Calculated properties

formula	space group	system	lab value	theory	remark	volume [Å³ per atom]
rhombohedral CoNiO2	No. 166	-	-	rigid-ion Morse (force field)	-	13
KCa4AsO3	P-6m2	-	-	MACE-MPA-0 (machine-learned potential)	-	24
layered hexagonal AlN	-	at p = 10 GPa	AlN (P63mc) at ambient pressure: volume 10.43 Å³/atom (diffraction)	LAK	-	9
orthorhombic I3InTl2	No. 65	at p = 3 GPa	-	MACE-MPA-0 (machine-learned potential)	-	34
orthorhombic F8MgMn3	No. 71	-	-	MACE-MPA-0 (machine-learned potential)	-	13
orthorhombic O3PbZr	No. 38	-0.75% strain applied along the [010] axis	unstrained O3PbZr (Amm2): volume 14.36 Å³/atom (diffraction)	PET-OMat-S (machine-learned potential)	-	15
trigonal CNTaV	No. 156	-	-	DFT (PBEsol)	-	10
D03-ordered AlFe3	-	at p = 5 GPa	-	SevenNet-0 (machine-learned potential)	-	11
monoclinic N2OTiZr	No. 8	at p = 20 GPa	-	CHGNet 0.3.0 (machine-learned potential)	-	10
PbCdSeTe	R3m	-	-	revTPSS	-	28
rhombohedral LaPd2Si	No. 166	-	-	DFT (PBEsol)	-	20
tetragonal HfO4Ti	No. 141	-	-	r2SCAN meta-GGA	-	12
hexagonal FNa	No. 194	-	FNa (Fm-3m): volume 12.44 Å³/atom (303 K, diffraction)	DFT (PBEsol)	-	15
Cu6CSe	P-6m2	-	-	DFT (PBEsol)	-	12
tetragonal Ca2CrMoO6	No. 123	-	-	PBE+U	-	12
monoclinic Hf2O8TiZr	No. 3	+2% equibiaxial strain in (001)	-	DFT (PBEsol)	-	13
CsCl-type IRb	-	-	IRb (Fm-3m): volume 49.21 Å³/atom (diffraction)	DFT (PBE)	-	45
MnP-type NiSi	No. 62	-1% equibiaxial strain in (001)	unstrained NiSi (Pnma): volume 12.09 Å³/atom (diffraction)	GFN1-xTB (tight binding)	doubtful: it relaxed to a cell whose proportions differ from the given one's by over 8%	14
trigonal AlGaSb2	No. 156	-	-	DFT (PBEsol)	-	29
B2 NbRu	No. 221	-	volume 16.14 Å³/atom (diffraction)	PET-OMat-S (machine-learned potential)	-	16
trigonal C2PTa	No. 156	-	-	PBE+D3(BJ)	-	13
FeB-type TiSi	Pnma	+3.6% biaxial strain in the (001) plane	-	PET-OMat-S (machine-learned potential)	-	16
tetragonal Fe	No. 139	+1.6% strain applied along the [100] axis	unstrained Fe (Im-3m): volume 11.84 Å³/atom (diffraction)	DFT (PBE)	-	11
Al4P2AsSb	R3m	-	-	DFT (PBE)	-	24